DFT results

We ran EAM (force field) on CoAgAu5 in R3m and found that its c44 is 28.68 GPa, its polycrystalline Poisson's ratio ν (Hill average) is 0.400, its polycrystalline longitudinal sound velocity is 3.472 km/s, its v_t (polycrystal) is 1.418 km/s and its Debye characteristic temperature from elastic data is 189.1 K.

We ran SevenNet-0 (machine-learned potential) on LiHF2 in R-3m and found that its c44 is 8.73 GPa and its polycrystalline Poisson's ratio ν (Hill average) is 0.309.

We ran SevenNet-l3i5 (machine-learned potential) on TiCrFe2Ir2Al2 in P-4m2 (remark: not the ground state) and found that its c44 is 104.5 GPa, its polycrystalline Poisson's ratio ν (Hill average) is 0.356, its polycrystalline longitudinal sound velocity is 5.489 km/s, its v_t (polycrystal) is 2.598 km/s and its Debye characteristic temperature from elastic data is 369.7 K.

When SrAuS2 in R-3m is calculated with MACE-MPA-0 (machine-learned potential) (remark: doubtful: the cell's symmetry or starting geometry may have kept it from a lower structure), the c44 is 3.08 GPa.

We ran PET-OMat-S+D3(BJ) (machine-learned potential) on strontium dibromide (SrBr2) in R-3m and found that its c44 is 6.94 GPa and its polycrystalline Poisson's ratio ν (Hill average) is 0.294.

We ran PBEsol on RbAg2TlSe2 in P-3m1 and found that its c44 is 15.09 GPa, its polycrystalline Poisson's ratio ν (Hill average) is 0.302, its polycrystalline longitudinal sound velocity is 2.920 km/s, its v_t (polycrystal) is 1.555 km/s and its Debye characteristic temperature from elastic data is 173.1 K.

When Ta4V5 in I4/mmm (on the lattice of Ta4Nb5) is calculated with PET-OMAD-S (machine-learned potential), the c44 is 14.57 GPa, the polycrystalline Poisson's ratio ν (Hill average) is 0.408, the polycrystalline longitudinal sound velocity is 3.648 km/s, the v_t (polycrystal) is 1.439 km/s and the Debye characteristic temperature from elastic data is 186.7 K.

We ran MACE-MPA-0 (machine-learned potential) on RbZn4P3 in R-3m and found that its c44 is 18.27 GPa, its polycrystalline Poisson's ratio ν (Hill average) is 0.289, its polycrystalline longitudinal sound velocity is 4.196 km/s, its v_t (polycrystal) is 2.287 km/s and its Debye characteristic temperature from elastic data is 273.8 K.

We ran vdW-DF-cx on fcc titanium and found that its c44 is 63.56 GPa, its polycrystalline Poisson's ratio ν (Hill average) is 0.354, its polycrystalline longitudinal sound velocity is 5.991 km/s, its v_t (polycrystal) is 2.847 km/s and its Debye characteristic temperature from elastic data is 371.9 K. Experiment gives Ti (P63/mmc) a transverse speed of sound of 3182 m/s (293 K). Experiment gives Ti (alpha, hcp, P63/mmc) a Poisson's ratio of 0.33 (commercially pure). Experiment gives Ti (hexagonal, P63/mmc) a Debye temperature of 426 K (approximate). Experiment gives Ti (phase not stated) a longitudinal speed of sound of 6070 m/s (polycrystal, 293 K, isotropic, unbounded solid).

We ran PET-MAD-S 1.6 (machine-learned potential) on chalcopyrite silver gallium ditelluride and found that its c44 is 22.41 GPa, its polycrystalline Poisson's ratio ν (Hill average) is 0.336, its polycrystalline longitudinal sound velocity is 3.403 km/s, its v_t (polycrystal) is 1.692 km/s and its Debye characteristic temperature from elastic data is 180.4 K. Experiment gives AgGaTe2 (I-42d) a longitudinal speed of sound of 2.99 km/s and a Debye temperature of 212 K (chalcopyrite).

When LaIrInGa4 in P4/mmm is calculated with SevenNet-l3i5 (machine-learned potential), the c44 is 27.07 GPa, the polycrystalline Poisson's ratio ν (Hill average) is 0.340, the polycrystalline longitudinal sound velocity is 3.815 km/s, the v_t (polycrystal) is 1.878 km/s and the Debye characteristic temperature from elastic data is 228.9 K.

When MnRh3Al2 in P4/mmm is calculated with MACE-MPA-0 (machine-learned potential) (remark: not the ground state), the c44 is 114.5 GPa, the polycrystalline Poisson's ratio ν (Hill average) is 0.286, the polycrystalline longitudinal sound velocity is 6.193 km/s, the v_t (polycrystal) is 3.388 km/s and the Debye characteristic temperature from elastic data is 469.7 K.

We ran PBEsol on WRu5Si4 in P4/mmm and found that its c44 is 92.54 GPa, its polycrystalline Poisson's ratio ν (Hill average) is 0.313, its polycrystalline longitudinal sound velocity is 6.599 km/s, its v_t (polycrystal) is 3.443 km/s and its Debye characteristic temperature from elastic data is 491.3 K.

We ran PET-OMat-S (machine-learned potential) on Li2TlAsS4 in I-42m and found that its c44 is 11.08 GPa, its polycrystalline Poisson's ratio ν (Hill average) is 0.311, its polycrystalline longitudinal sound velocity is 3.384 km/s, its v_t (polycrystal) is 1.772 km/s and its Debye characteristic temperature from elastic data is 206.5 K.

We ran MACE-MPA-0 (machine-learned potential) on Co8Pt in I4/mmm (on the lattice of Co8Ni) and found that its c44 is 180.8 GPa, its polycrystalline Poisson's ratio ν (Hill average) is 0.305, its polycrystalline longitudinal sound velocity is 6.582 km/s, its v_t (polycrystal) is 3.485 km/s and its Debye characteristic temperature from elastic data is 522.7 K.

We ran PBEsol on Ni5Mn3 in I4/mmm and found that its c44 is 125.2 GPa and its maximum site-projected spin moment is 3.401 Bohr magnetons.

When ordered MnIn0.2Al0.8 in P4/mmm is calculated with MACE-MPA-0 (machine-learned potential), the c44 is 100.1 GPa, the polycrystalline Poisson's ratio ν (Hill average) is 0.280, the polycrystalline longitudinal sound velocity is 5.980 km/s, the v_t (polycrystal) is 3.306 km/s and the Debye characteristic temperature from elastic data is 453.8 K.

When Ta5C3As2 in R-3m is calculated with PET-OMat-S (machine-learned potential), the c44 is 169.5 GPa, the polycrystalline Poisson's ratio ν (Hill average) is 0.258, the polycrystalline longitudinal sound velocity is 5.524 km/s, the v_t (polycrystal) is 3.154 km/s and the Debye characteristic temperature from elastic data is 435.9 K.

We ran PET-MAD-S 1.6 (machine-learned potential) on B6P3AsSb2 in P3m1 and found that its c44 is 102.7 GPa, its polycrystalline Poisson's ratio ν (Hill average) is 0.176, its estimated Vickers hardness (empirical correlation) is 17.52 GPa, its polycrystalline longitudinal sound velocity is 7.938 km/s, its v_t (polycrystal) is 4.978 km/s and its Debye characteristic temperature from elastic data is 675.9 K.

We ran SevenNet-0 (machine-learned potential) on LuNiGa5 in P4/mmm and found that its c44 is 18.37 GPa, its polycrystalline Poisson's ratio ν (Hill average) is 0.366, its polycrystalline longitudinal sound velocity is 3.551 km/s, its v_t (polycrystal) is 1.635 km/s and its Debye characteristic temperature from elastic data is 212.0 K.

When CoPt2Pd in P4/mmm is calculated with MACE-MPA-0 (machine-learned potential), the c44 is 104.7 GPa, the polycrystalline Poisson's ratio ν (Hill average) is 0.336, the polycrystalline longitudinal sound velocity is 4.615 km/s, the v_t (polycrystal) is 2.295 km/s and the Debye characteristic temperature from elastic data is 314.1 K.

When carbon disulphide (CS2) in Pa-3 is calculated with HSE06+D3, the c44 is 2.04 GPa and the polycrystalline Poisson's ratio ν (Hill average) is 0.288.

When PtGe4 in P3121 is calculated with SevenNet-0 (machine-learned potential), the c44 is 19.67 GPa, the polycrystalline Poisson's ratio ν (Hill average) is 0.418, the polycrystalline longitudinal sound velocity is 3.462 km/s, the v_t (polycrystal) is 1.300 km/s and the Debye characteristic temperature from elastic data is 165.9 K.

We ran PET-OMat-S (machine-learned potential) on SrCoCuZn in R3m (remark: doubtful: the cell is unstable against strain in DFT) and found that its c44 is 12.24 GPa, its polycrystalline Poisson's ratio ν (Hill average) is 0.301, its polycrystalline longitudinal sound velocity is 3.945 km/s, its v_t (polycrystal) is 2.103 km/s and its Debye characteristic temperature from elastic data is 257.0 K.

We ran rev-vdW-DF2 on bulk Janus 2H-MoSSe and found that its c44 is 19.41 GPa and its polycrystalline Poisson's ratio ν (Hill average) is 0.198.

We ran SevenNet-0 (machine-learned potential) on Nb2Co3Mo in R-3m and found that its c44 is 49.28 GPa, its polycrystalline Poisson's ratio ν (Hill average) is 0.376, its polycrystalline longitudinal sound velocity is 5.706 km/s, its v_t (polycrystal) is 2.543 km/s and its Debye characteristic temperature from elastic data is 355.7 K.

When CeNiSi in P63/mmc is calculated with SevenNet-0 (machine-learned potential), the c44 is 26.28 GPa, the polycrystalline Poisson's ratio ν (Hill average) is 0.432, the polycrystalline longitudinal sound velocity is 4.302 km/s, the v_t (polycrystal) is 1.490 km/s and the Debye characteristic temperature from elastic data is 189.9 K.

We ran PET-OMat-S (machine-learned potential) on Cd2RhAl3 in R-3m (at 10 GPa) and found that its c44 is 59.50 GPa, its polycrystalline Poisson's ratio ν (Hill average) is 0.332, its polycrystalline longitudinal sound velocity is 5.412 km/s, its v_t (polycrystal) is 2.716 km/s and its Debye characteristic temperature from elastic data is 360.1 K.

We ran PET-OMat-S (machine-learned potential) on Hf6Ga2C in P4/mmm (on the lattice of Ti6Ga2C) and found that its c44 is 120.2 GPa, its polycrystalline Poisson's ratio ν (Hill average) is 0.316, its polycrystalline longitudinal sound velocity is 5.263 km/s, its v_t (polycrystal) is 2.730 km/s and its Debye characteristic temperature from elastic data is 366.8 K.

When K5PtAuO2 in P4/mmm is calculated with PBEsol, the c44 is 8.03 GPa, the polycrystalline Poisson's ratio ν (Hill average) is 0.278, the polycrystalline longitudinal sound velocity is 3.180 km/s, the v_t (polycrystal) is 1.764 km/s and the Debye characteristic temperature from elastic data is 192.6 K.

When Ta8Mg in I4/mmm is calculated with PET-OMAD-S (machine-learned potential), the c44 is 55.11 GPa and the polycrystalline Poisson's ratio ν (Hill average) is 0.405.

We ran PET-MAD-S 1.6 (machine-learned potential) on Ba4SnF10 in I4/m and found that its c44 is 26.26 GPa, its polycrystalline Poisson's ratio ν (Hill average) is 0.323, its polycrystalline longitudinal sound velocity is 4.454 km/s, its v_t (polycrystal) is 2.276 km/s and its Debye characteristic temperature from elastic data is 284.4 K.